DFT results

- HfMoSi2C4 (P3m1): SevenNet-l3i5 (machine-learned potential) lowest zone-centre optic mode frequency (negative when imaginary) 56.70 cm⁻¹
- CdBe4S2Se3 (Imm2): r²SCAN lowest zone-centre optic mode frequency (negative when imaginary) 49.87 cm⁻¹, average ε∞ 5.620, direction-averaged n(0) 2.371
- WMoSi4C6 (P3m1): TM density of states N(E) averaged over approximately EF ± 0.4 eV 0.328 states/eV per atom
- rock-salt CaTe, at 1.5 GPa: GW (G0W0 from HSE06) calculated Eg^dir 4.337 eV
- ScCo3B (Pm-3m): BEEF-vdW density of states N(E) averaged over approximately EF ± 0.2 eV 0.444 states/eV per atom, spin polarization near EF -83.32 %, VRH shear modulus G 99.56 GPa, aggregate Young's modulus Y (VRH) 252.2 GPa, elastic constant C11 382.9 GPa, elastic constant C12 78.50 GPa
- Li2PbGeS4 (I-42m), ε_[001] = +2.4%, uniaxial: HSE06 calculated bandgap energy 2.99 eV; vs observed: unstrained Li2PbGeS4 (I-42m): optical gap = 2.41 eV (reported as an indirect gap, at an unstated temperature)
- NiTa7 (P4/mmm): r²SCAN V/N 17.1 Å³ per atom
- NbVCN (P-6m2): GGA-PBEsol lowest zone-centre optic mode frequency (negative when imaginary) 139.9 cm⁻¹
- InGa3SbAs3 (Pm): PBE0 (remark: doubtful: it includes the strain energy of another functional's geometry) formation energy referenced to the Pm phases of InGa3Sb4 and InGa3As4 4.326 meV per atom
- Ba2GeSe4 (P21/m): GGA-PBEsol V/N 30.0 Å³ per atom; vs observed: volume = 30.72 Å³/atom (diffraction)
- YSc3S8 (P1): r²SCAN static dielectric constant ε0 13.4
- HfVPtS6 (P3m1): r²SCAN magnetic moment per atom 0.11 μ_B/atom
- MgIn2SnAs4 (I-42m), +1% biaxial strain in the (001) plane: rMGGAC (remark: doubtful: the run may have ended in a false, metastable or unconverged electronic or spin state) calculated bandgap energy 1.34 eV
- Ca2ScNbO6 (Fm-3m): GGA-PBEsol V/N 12.7 Å³ per atom
- dhcp Pd: r²SCAN density 11.82 g/cm³, mean nearest-neighbor separation 2.757 Å, length of lattice vector a 2.757 Å, lattice parameter c 9.088 Å, mean bond length between the Pd site and its 12 nearest neighbours 2.765 Å; vs observed: Pd (Fm-3m): density = 12 g/cm³ (near STP)
- KRb3Cl4F4 (Amm2): HSE06 lowest zone-centre optic mode frequency (negative when imaginary) 47.90 cm⁻¹